First-principles data

[GGA-PBEsol] HfNiGe (space group F-43m, no. 216): calculated smallest direct gap = 1.200 eV
[SevenNet-l3i5 (machine-learned potential)] ordered Mg2Si0.5Ge0.5 (space group P4/mmm, no. 123): bulk modulus = 56 GPa
[SevenNet-l3i5 (machine-learned potential)] RuCo2PdSi8 (space group P4/mmm, no. 123) (remark: doubtful: it relaxed to a cell whose proportions differ from the given one's by over 8%): lowest optical phonon at the zone centre (negative if imaginary) = -34.20 cm⁻¹
[GFN1-xTB (tight binding)] ZrMoS4 (space group P-6m2, no. 187) (remark: doubtful: it relaxed to a cell whose proportions differ from the given one's by over 8%): lowest optical phonon at the zone centre (negative if imaginary) = 25.31 cm⁻¹
[GGA-PBEsol] cubic SrF2 (space group Fm-3m), -2% biaxial strain in the (110) plane: density = 4.450 g/cm³, mean distance to the nearest neighbour = 2.460 Å, shortest distance from F to its first shell of neighbours = 2.460 Å, longest distance from F to its first shell of neighbours = 2.498 Å, strain normal to the (110) plane = 1.763 % [observed: unstrained SrF2 (Fm-3m): density = 4.24 g/cm³ (theoretical full density)]
[MACE-MPA-0 (machine-learned potential)] ordered Ge0.4Sn0.6O2 (space group Cmmm, no. 65) (remark: without LO-TO splitting): highest zone-center phonon frequency = 733 cm⁻¹
[GGA-PBEsol] MgNiTi2O6 (space group R3, no. 146), at 5 GPa: lattice constant a = 4.984 Å, lattice constant c = 13.59 Å, density = 4.681 g/cm³, mean distance to the nearest neighbour = 1.890 Å, shortest distance from Ti to its first shell of neighbours = 1.858 Å, longest distance from Ti to its first shell of neighbours = 2.082 Å
[PET-OMat-S (machine-learned potential)] LaRu3Sn2 (space group P6/mmm, no. 191): elastic constant C44 = 70.90 GPa, Poisson's ratio (Hill average) = 0.319, longitudinal speed of sound in a polycrystal = 4.712 km/s, transverse speed of sound in a polycrystal = 2.428 km/s, elastic Debye temperature = 296.7 K
[GGA-PBE] TiCu (space group P63/mmc): lowest optical phonon at the zone centre (negative if imaginary) = 122.2 cm⁻¹
[GGA-PBE] orthorhombic PVO4 (space group Cmcm, no. 63), -1.2% uniaxial strain along [100] (remark: not the ground state): volume = 11.1 Å³ per atom [observed: unstrained PVO4 (Cmcm): volume = 10.65 Å³/atom (diffraction)]
[PET-OMAD-S+D3(BJ) (machine-learned potential)] BiSbS3 (space group C2/m): volume = 22.2 Å³ per atom
[HSE] ZrSeTe, sheet, on the lattice of MoSeTe: calculated band gap = 0.00 eV
[GGA-PBEsol] zirconium(IV) telluride (ZrTe2), 2D slab (remark: without LO-TO splitting): highest zone-center phonon frequency = 215 cm⁻¹
[PET-OMAD-S (machine-learned potential)] Sn2CdSe3 (space group P-3m1, no. 164): formation energy = -0.45 eV per atom
[GGA-PBEsol] Fe5ZnO8 (space group F-43m, no. 216), +1% uniaxial strain along [111] (remark: not the ground state): volume = 9.4 Å³ per atom
[DFT-LDA] MoSSe, 2D slab, -0.8% uniaxial strain in its plane, at right angles to a shortest lattice vector (remark: doubtful): electron affinity = 4.50 eV
[rigid-ion Morse (force field)] pyrochlore gadolinium stannate, -4.5% biaxial strain in the (001) plane, other dimensions held: energy relative to the unstrained cell = 69.27 meV/atom, mean in-plane stress, positive in tension = -20.46 GPa
[GGA-PBE] FePtSi (space group Fdd2, no. 43): largest spin moment on one atom = 2.200 μB
[GGA-PBE] Sn5SbAs6 (space group Cm, no. 8): density of states within about 0.4 eV of the Fermi level = 0.396 states/eV per atom
[GGA-PBEsol] Al3AsSb2 (space group P3m1, no. 156), -2% biaxial strain in the (10-10) plane: lowest optical phonon at the zone centre (negative if imaginary) = 40.19 cm⁻¹
[r²SCAN] aluminium nitride (AlN) (remark: without LO-TO splitting): highest zone-center phonon frequency = 740 cm⁻¹ [observed: AlN (F-43m): highest zone-centre phonon = 646 cm⁻¹ (film, infrared spectroscopic ellipsometry)]
[GFN1-xTB (tight binding)] AgCuBr2 (space group R-3m, no. 166): volume = 22.4 Å³ per atom
[WC] platinum (Pt): elastic constant C44 = 81.64 GPa, Poisson's ratio (Hill average) = 0.389, longitudinal speed of sound in a polycrystal = 4.143 km/s, transverse speed of sound in a polycrystal = 1.769 km/s, elastic Debye temperature = 240.3 K [observed: C44 = 76.5 GPa (fcc), Poisson's ratio = 0.39 (298 K, annealed), longitudinal speed of sound = 3.96 km/s (298 K), transverse speed of sound = 1730 m/s (293 K), Debye temperature = 225 K (average value)]
[GGA-PBEsol] ordered Mg0.5Zn0.5O (space group C2, no. 5), -0.75% uniaxial strain along [010]: lattice constant a = 4.588 Å, lattice constant b = 13.50 Å, lattice constant c = 4.589 Å, density = 4.265 g/cm³, mean distance to the nearest neighbour = 1.969 Å, shortest distance from Mg to its first shell of neighbours = 1.964 Å
[GGA-PBEsol] Fe3GaO (space group Pm-3m, no. 221): density = 7.837 g/cm³, mean distance to the nearest neighbour = 2.042 Å, lattice constant a = 3.772 Å, mean distance from the O site to its 6 nearest neighbours = 1.886 Å
[r²SCAN] AgCu (space group P3m1), -2.25% biaxial strain in the (11-20) plane, other dimensions held (remark: doubtful): energy relative to the unstrained cell = 13.68 meV/atom
[r²SCAN+rVV10] Re2Se3Te (space group P3m1): net magnetic moment = 0.10 μB per atom
[r²SCAN] NaCdSb (space group Pnma), +1.2% biaxial strain in the (100) plane: energy relative to the unstrained cell = 2.045 meV/atom, mean in-plane stress, positive in tension = 0.996 GPa
[DFT-LDA] W2TiVSe8 (space group Cmm2) (remark: doubtful: it includes the strain energy of another functional's geometry): formation energy = -0.46 eV per atom
[SevenNet-0 (machine-learned potential)] Nb2MnCoSb2 (space group R3m, no. 160): volume = 17.9 Å³ per atom
[DFT-LDA] AgAl (space group P63/mmc, no. 194), on the lattice of CoAl: calculated band gap = 0.00 eV
[GGA-PBEsol] ordered Cd0.5Hg0.5Se (space group P3m1, no. 156), -1.5% biaxial strain in the (11-20) plane: volume = 28.3 Å³ per atom